At the DFT-r2SCAN level, CaZn7O8 (space group P3m1, No. 156) shows an average volume per atom of 12.4 Å³ per atom. At the DFT-r2SCAN level, Ca2CuInS4 (space group I-42m) shows a ρ_calc of 3.115 g cm⁻³, a mean NN distance of 2.471 Å, a cell parameter a of 5.870 Å, a lattice parameter c of 11.97 Å and a mean Ca-site bond distance (CN = 4) of 2.690 Å. According to DFT-r2SCAN, La5TiIn2N2 (space group I4/mmm, No. 139) has a ρ_calc of 6.676 g cm⁻³, a mean NN distance of 2.604 Å, a cell parameter a of 7.272 Å, a lattice parameter c of 9.407 Å and a mean Ti-site bond distance (CN = 2) of 1.994 Å. According to vdW-DF2, LaYC4 (space group Cmmm, No. 65) has an average DOS within approximately ±0.4 eV of the Fermi level of 0.321 states/eV per atom. According to HSE12, Ba3GeO5 (space group P-43m, No. 215) has an average volume per atom of 19.0 Å³ per atom. According to DFT-PBEsol, TiNb2Ru5Al2 (space group P4/mmm, No. 123) has an average volume per atom of 14.3 Å³ per atom. At the DFT-PBEsol level, Cd2GeSiAs4 (space group I-42m, No. 121) shows an average volume per atom of 24.5 Å³ per atom. At the DFT-r2SCAN level, TaNb2V2N5 (space group P3m1, No. 156) shows an average DOS within approximately ±0.2 eV of the Fermi level of 0.101 states/eV per atom. At the PBEsol+SOC level, Ti3Mo2Pt (space group P4/mmm, No. 123) (under 2 GPa) shows an average DOS within approximately ±0.2 eV of the Fermi level of 1.002 states/eV per atom. At the PBEsol+SOC level, NbMoPd (space group P4/nmm) (+1% biaxial strain in the (001) plane) shows an average DOS within approximately ±0.2 eV of the Fermi level of 0.711 states/eV per atom. According to DFT-PBEsol, CoAuBi3 (space group P21/m, No. 11) has a Debye temperature from elastic constants of 150.7 K. According to DFT-PBEsol, AgAl4 (space group I4/mmm, No. 139) has an average DOS within approximately ±0.2 eV of the Fermi level of 0.332 states/eV per atom. According to DFT-HSE06, Ti4WRu3 (space group P4/mmm, No. 123) has a calculated energy gap of 0.00 eV. Measurements on unstrained ScSe (Fm-3m) find a volume of 20.09 Å³/atom (diffraction). At the LAK level, rock-salt ScSe (space group Fm-3m) (+1% biaxial strain in the (001) plane) shows an average volume per atom of 21.5 Å³ per atom. At the PET-MAD-S 1.6 (machine-learned potential) level, In3Al2P4Bi (space group R3m) shows a bulk modulus B_0 of 62 GPa. According to MACE-MPA-0 (machine-learned potential), Hf3Pd2Zn (space group P4mm, No. 99) has an average volume per atom of 18.3 Å³ per atom. According to DFT-r2SCAN, In5As2Sb3 (space group R3m, No. 160) has an average DOS within approximately ±0.2 eV of the Fermi level of 0.033 states/eV per atom. According to DFT-PBEsol, Rb2Cd2F4BrCl (space group I4mm) (at 2 GPa) has a relative change in volume ΔV/V_0 of -10.70 %. Experimentally, unstrained BN (hexagonal, P63/mmc) has an exciton binding energy of 130 meV. Experimentally, unstrained BN (zincblende, F-43m) has a refractive index of 2.117 (visible range). At the HSE06+BSE level, wurtzite boron nitride (applied [11-20]–[1-100] shear of +1.5%) shows a lowest direct exciton binding energy of 0.523 eV and an index of refraction n at a wavelength of 589 nm accounting for electron-hole attraction of 2.199. When PbO2 (P42/mnm) is measured, the volume is 13.88 Å³/atom (diffraction). According to SevenNet-l3i5 (machine-learned potential), lead dioxide (space group I41/amd, No. 141) has an average volume per atom of 16.8 Å³ per atom. In the lab, unstrained Al4CO4 (Cmc21) shows a volume of 12.46 Å³/atom (diffraction). At the DFT-HSE06 level, aluminum tetraoxycarbide (space group Cmc21, No. 36) (+2.25% [001] uniaxial strain) shows an average volume per atom of 12.5 Å³ per atom. At the PET-OMat-S (machine-learned potential) level, B2 FeV ((001)-plane biaxial strain: -3%, cell clamped out of plane) shows an energy relative to the unstrained structure of 30.47 meV per atom and a half-trace of the in-plane stress tensor (compression negative) of -14.46 GPa. At the DFT-HSE06 level, La2Si2Te (space group R-3m, No. 166) shows a frequency of the lowest Γ-point optical mode (negative values denote imaginary frequencies) of 97.98 cm-1. At the vdW-DF3-opt1 level, Na3VS3Se (space group R3m, No. 160) shows an average electron effective mass of 2.79 m_e. At the PBEsol+D3(BJ) level, NaTlS (space group P3m1, No. 156) shows a bulk modulus B_0 of 26 GPa. At the PET-MAD-S 1.6 (machine-learned potential) level, PdGa2 (space group I4/mcm) shows an elastic modulus C44 of 33.42 GPa, a Poisson's ratio (Voigt–Reuss–Hill average) of 0.388, a polycrystalline longitudinal sound velocity of 4.022 km s⁻¹, a transverse acoustic velocity v_T in polycrystalline form of 1.723 km s⁻¹ and a Debye temperature from elastic constants of 229.4 K. At the optB88-vdW level, HfZrSnSe6 (space group P312, No. 149) shows an average volume per atom of 26.7 Å³ per atom. At the DFT-HSE06 level, Hg2SeTe (space group P3m1, No. 156) shows a calculated energy gap of 0.00 eV. At the DFT-PBEsol level, Ti2RhPtGa2 (space group P-6m2, No. 187) (biaxially strained by +0.8% in the (0001) plane) shows a calculated energy gap of 0.00 eV. At the DFT-PBEsol level, PbSi9 (space group Imm2, No. 44) shows a ρ_calc of 3.550 g cm⁻³, a mean NN distance of 2.375 Å, a cell parameter a of 3.917 Å, a cell parameter along the b axis of 19.68 Å, a lattice parameter c of 5.583 Å and a mean Pb-site bond distance (CN = 4) of 2.614 Å. At the optB86b-vdW level, ScMnNiRh (space group Pmmm, No. 47) (remark: doubtful: it includes the strain energy of another functional's geometry) shows a mixing energy relative to ScMnRh2 and ScMnNi2 in the P4/mmm structure of -6.733 meV per atom. At the DFT-HSE06 level, V4CoAg (space group P4/mmm, No. 123) shows a formation energy of 0.21 eV/atom.